Within PBE+D3(BJ), Sb2S3 (Pnma) is found to have a mean atomic volume of 23 Å³/atom. Experiment gives it a volume of 24.41 Å³/atom (diffraction).
The (100) facet of tetragonal NiPdRuSi6 (I4mm, tetragonal) (d_slab = 7.8 Å) was studied in GGA-PBE, where its E_surf equals 1.1 J m-2.
Within MS2, a neutral Sn vacancy defect (VSn) in half-Heusler PtSnTi (24-atom cell, μi = μi(pure element)) (remark: doubtful: it includes the strain energy of another functional's geometry) is found to have a formation energy E_f of 4.8 eV.
rhombohedral BaCClHf (R3m, rhombohedral) was studied in revPBE, where its electronic density of states near the Fermi level (within about 0.4 eV) equals 0.352 states/eV per atom.
The (010) facet of monoclinic Ba2LaNbO6 (C2/m, monoclinic) (d_slab = 9.2 Å) was studied in PW91, where its conduction band minimum below the vacuum level equals 3.0 eV.
Br substituting for Cl (BrCl) in rhombohedral ClCu3S3Te (R3m, rhombohedral) (1/4 substitution) was studied in PET-OMAD-S (machine-learned potential), where its substitution energy equals 0.3 eV.
Within HSE06@PBE, the (11-20) surface of In2GaAlO6 (R-3) (10.5 Å film) is found to have an IP of 7.9 eV.
The (100) facet of tetragonal AlBi3Ga2 (I-4m2, tetragonal) (d_slab = 9.0 Å) was studied in GGA-PBEsol, where its conduction band minimum below the vacuum level equals 4.0 eV.
The (11-20) surface of Al2PAs (P3m1) (7.9 Å film) was studied in HSEsol, where its IP equals 6.2 eV.
A 2D sheet of ordered In0.5Ga0.5Se0.75Te0.25 was studied in GGA-PBEsol (remark: doubtful), where its conduction band minimum below the vacuum level equals 4.1 eV.
A neutral Sn vacancy in SnTe2 (I41/amd) (24-atom cell) was studied in r2SCAN meta-GGA, where its average outward displacement of the defect's nearest neighbors equals -0.389 angstrom and its greatest distance moved by any host atom equals 1.387 angstrom.
A sheet of BN (P-6m2) (3 layers) was studied in DFT-LDA, where its calculated minimum direct band gap equals 4.433 eV. In the lab, BN (hexagonal (layered), P63/mmc) shows a smallest direct gap of 6.42 eV (film, 300 K, photocurrent excitation spectroscopy).
Within r²SCAN+rVV10, a 2D sheet of monoclinic NbPdS6Ta (Cm, monoclinic) (1 ML) is found to have an electronic density of states near the Fermi level (within about 0.2 eV) of 0.154 states/eV per atom.
A neutral Cu vacancy defect (VCu) in tetragonal Cu2FN (P-4m2, tetragonal) (32 atoms per supercell) was studied in DFT-LDA, where its electronic density of states near the Fermi level (within about 0.4 eV) equals 0.381 states/eV per atom.
orthorhombic P2RuW (Pmn21, orthorhombic) was studied in PET-MAD-S 1.6 (machine-learned potential) (remark: without LO-TO splitting), where its maximum zone-center phonon frequency (no LO-TO splitting) equals 397 cm^-1.
A neutral Cu self-interstitial (Cu_i) in fcc Cu (27-atom cell, μi = μi(pure element)) was studied in EAM (force field), where its formation energy E_f equals 4.4 eV.
Within GGA-PBEsol, LuSbO3 (R-3) is found to have a low-frequency dielectric constant of 20.
The (001) facet of MnP-type PtSi (d_slab = 6.0 Å) was studied in RPBE, where its calculated band gap equals 0.0 eV. When bulk PtSi (B31, Pnma) is measured, the band gap is 0 eV (a metal, no gap).
Within HSE06@PBE, the (100) surface of Ga5As4Sb (Imm2) (8.2 Å film) is found to have a conduction band minimum below the vacuum level of 3.7 eV.
YPtSb (F-43m) was studied in PW91, where its calculated largest energy gap near the Fermi level equals 0.340 eV and its calculated ε(lowest unoccupied) − ε(highest occupied) equals 0.340 eV. Experimentally, it has a band gap of 0.16 eV (high-temperature resistivity).
Within PW91, the (11-20) facet of trigonal CdGeN2 (P3m1, trigonal) (d_slab = 8.2 Å) is found to have a conduction band minimum below the vacuum level of 4.8 eV.
The (11-20) surface of FeNiAs4 (R-3m) (6.1 Å film) was studied in RPBE (remark: doubtful: it includes the strain energy of another functional's geometry), where its E_surf equals 0.3 J m-2.
Within WC, the (10-10) facet of wurtzite CdTe (P63mc, hexagonal) (d_slab = 4.0 Å) is found to have a calculated minimum direct band gap of 1.947 eV. As measured, CdTe (P63mc) has a band gap of 1.47 eV (film, UV-Vis absorption).
Within revPBE, the (11-20) surface of Ag3In (P-6m2) (4.6 Å film) is found to have an E_surf of 0.7 J m-2.